We ran r2SCAN on pentacopper silicide (Cu5Si) (space group C2/m) and found that its shear modulus is 56 GPa and its Young's modulus is 151 GPa.
Experiment gives GeTe (Fm-3m) a density of 6.16 g/cm³ (cubic, 298 K). Experiment gives GeTe (R3m) a cohesive energy of 589 kJ/mol (heats of formation). We ran r2SCAN on cubic germanium telluride and found that its density is 6.23 g/cm³, its energy above competing phases is 70 meV/atom and its cohesive energy is 3.07 eV/atom.
We ran HSE06+D3 on Sr15In2Sn15O32 (space group Amm2) and found that its formation energy is -1.99 eV/atom.
When La15Pt44B16 (space group I4mm) is calculated with r2SCAN, the density is 14.33 g/cm³, the energy above competing phases is 26 meV/atom, the cohesive energy is 6.39 eV/atom and the states at Fermi level is 0.17 per eV per atom.
When Mg3Si6As8 (space group R-3m) is calculated with LAK, the density is 3.37 g/cm³ and the energy above competing phases is 105 meV/atom.
When AlF3 (R-3c) is measured, the density is 3.1 g/cm³ (trigonal) and the cohesive energy is 5.35 eV per atom (heats of formation). When rhombohedral aluminum fluoride is calculated with r2SCAN, the density is 3.25 g/cm³, the energy above competing phases is -3852 meV/atom and the cohesive energy is 5.42 eV/atom.
When Li2PdSn (space group F-43m) is calculated with r2SCAN, the bulk modulus is 72 GPa.
We ran r2SCAN on Ta3V4C5As3 (space group P3m1) and found that its magnetic moment is 0.00 μB/atom.
Experiment gives PbO2 (P42/mnm) a cohesive energy of 3.354 eV per atom (298.15 K, atomisation enthalpy at 298 K). Experiment gives PbO2 (tetragonal, P42/mnm) a density of 9.37 g/cm³. We ran r2SCAN on lead dioxide (PbO2) (space group I4/m) and found that its density is 7.49 g/cm³, its energy above competing phases is 76 meV/atom and its cohesive energy is 3.72 eV/atom.
We ran RPBE on the (100) facet of Fe13Ga3 (space group Amm2) and found that its adsorption energy of N by RPBE is -0.40 eV.
When the (001) facet of W5Re2O22 (space group C2) is calculated with HSE06, as a correction to r2SCAN+U+rVV10, the ionisation energy by HSE06 is 9.59 eV and the electron affinity by HSE06 at the most stable face is 6.28 eV.
We ran r2SCAN on Tb2PtSn (space group P21/m) (remark: 4f moments left out) and found that its magnetic moment is 0.00 μB/atom.
We ran HSE06 on Sr3SiO5 (space group P4/ncc) and found that its magnetic moment is 0.00 μB/atom.
We ran r2SCAN on Co5Ru3Al2 (space group P4/mmm) and found that its magnetic moment is 0.00 μB/atom.
We ran an estimate of Ce³⁺'s light (r2SCAN+U ΔSCF and a learned potential's force constants) on CaMgW2O8 (space group P2_1/c) and found that its estimated Stokes shift of Ce³⁺ is 0.61 eV and its estimated width of each of Ce³⁺'s two emission bands at 300 K is 319 meV.
We ran r2SCAN on the (100) facet of CdZnGe2As4 (space group I-4) and found that its surface energy is 0.66 J/m2.
We ran r2SCAN on Li7AgGa8Te16 (space group P-4) and found that its density is 4.75 g/cm³, its energy above competing phases is 0 meV/atom and its cohesive energy is 2.97 eV/atom.
When Ni8Ga8H (space group P4/mmm) (nonmagnetic calculation) is calculated with r2SCAN, the volume is 11.4 Å³/atom.
We ran r2SCAN+rVV10 on the (001) surface of AgIn3Sb2Te2 (space group P-4m2) and found that its surface energy is 0.29 J/m2.
When GeAsS3F (space group C2/m) is calculated with HSE06+D3, the computed least direct gap is 3.13 eV, the computed band gap with spin-orbit coupling is 2.93 eV, the density is 3.28 g/cm³ and the energy above competing phases is 50 meV/atom.
When Cs2Rb2(BF4)2Te (space group R-3m) is calculated with r2SCAN, the shear modulus is 2 GPa and the Young's modulus is 6 GPa.
When Ti3C2O2 (space group R-3m) is calculated with r2SCAN, the magnetic moment is 0.00 μB/atom.
As measured, V2O5 (C2/m) has a volume of 12.42 Å³/atom (diffraction). When vanadium pentoxide (V2O5) (space group C2/m) is calculated with r2SCAN+rVV10, the volume is 12.3 Å³/atom.
We ran r2SCAN on B2 YIr (space group Pm-3m) (remark: the magnetic order is undecided) and found that its largest atomic moment is 0.22 μB, its magnetisation is 0.00 T, its size of the spin polarisation at Fermi level is 0.00 % and its lead of parallel spins over the best other order is -3.1 meV per magnetic atom.
When NaMgSb (space group P4/nmm) is calculated with G₀W₀@r2SCAN (with r2SCAN's spin-orbit coupling added), the computed least direct gap by G0W0 with spin-orbit coupling is 2.01 eV and the computed excess of the least direct gap over the band gap by G0W0 with spin-orbit coupling is 0.13 eV.
We ran r2SCAN on CsInO2 (space group I-42d) and found that its volume is 21.0 Å³/atom.
We ran r2SCAN on Pd5Ag4Al (space group Cmmm) and found that its formation energy is -0.28 eV/atom.
When Cs9K3Mn2W4O24 (space group P-1) is calculated with r2SCAN+U, the formation energy is -2.11 eV/atom.
When Sr3Y4O9 (space group C2/m) is calculated with HSE06, the volume is 15.1 Å³/atom.
We ran r2SCAN on K8Tl3Ta2O6F9 (space group I4mm) and found that its shear modulus is 22 GPa and its Young's modulus is 57 GPa.
We ran r2SCAN on Co2AlB2 (space group C2/m) and found that its formation energy is -0.28 eV/atom.
We ran HSE06, as a correction to r2SCAN+rVV10 on the (001) facet of CsMgSiTe3 (space group Pbcn) (remark: edges about 2.3 eV deeper on a face of like energy) and found that its ionisation energy by HSE06 is 3.57 eV and its electron affinity by HSE06 at the most stable face is 0.85 eV.